{"formula": "Ir4NiCo", "sg": "P4/mmm, no. 123", "xc": "HSE06", "calculated band gap [eV]": 0.00}
{"formula": "IrBa2O4", "sg": "I4/mmm, no. 139", "case": "sheared by +3.6% between the [100] and [001] axes", "xc": "WC", "calculated band gap [eV]": 0.00, "experiment": "IrBa2O4 (I4/mmm): band gap 0.11 eV (film, 295 K, optical absorption edge)"}